DFT results

r²SCAN gives Rb₄AlGa₃Si₂Ge₂ [Imm2] a formation energy of -0.19 eV per atom.
PBEsol+D3(BJ) predicts that CdHg₃Te₄ [P4̄m2] (lattice parameters set to MgHg₃Te₄ values) (remark: without LO-TO splitting) has a highest zone-center phonon of 159 cm⁻¹.
PET-OMat-S (machine-learned potential) gives Ti₂Au [I4/mcm] a volume of 17.9 Å³ per atom.
Experimentally, unstrained CdP2 (Pna21) has a volume of 23.07 Å³/atom (diffraction). GGA-PBEsol gives orthorhombic CdP₂ ((001)-plane biaxial strain: +2.4%) a volume of 23.3 Å³ per atom.
mTASK predicts that Cs₃AgMoWO₈ [P3m1] (remark: doubtful) has an electron effective mass of 5.74 electron masses.
r2SCAN+D4 predicts that Zn2CdSe2Te [Cmc21] has an electron effective mass of 0.11 electron masses.
r2SCAN+D3(BJ) gives MgScB₄ [Pmmm] (1/1 SL) a density of states within about 0.4 eV of the Fermi level of 0.182 states/eV per atom, a Drude plasma energy (mean over directions) of 4.833 eV and a resistivity times mean free path, ρλ (mean over directions) of 15.02 10⁻¹⁶ Ω m².
r²SCAN predicts that Ba2Zn2OSe2F2 [I4/mmm] has a formation energy of -2.38 eV per atom.
r²SCAN gives HfSn₃S₈ [R3̄m] a volume of 23.6 Å³ per atom.
HSE06 predicts that SbAs₃N₄O₄ [P1] has a volume of 16.4 Å³ per atom.
GGA-PBEsol predicts that Sc₄AlGa₃ [Cm] (under 5 GPa) has a density of states within about 0.2 eV of the Fermi level of 1.017 states/eV per atom.
mBEEF gives ScAgGa [P6̄m2] (-0.75% [11̄00] uniaxial strain) a volume of 18.6 Å³ per atom.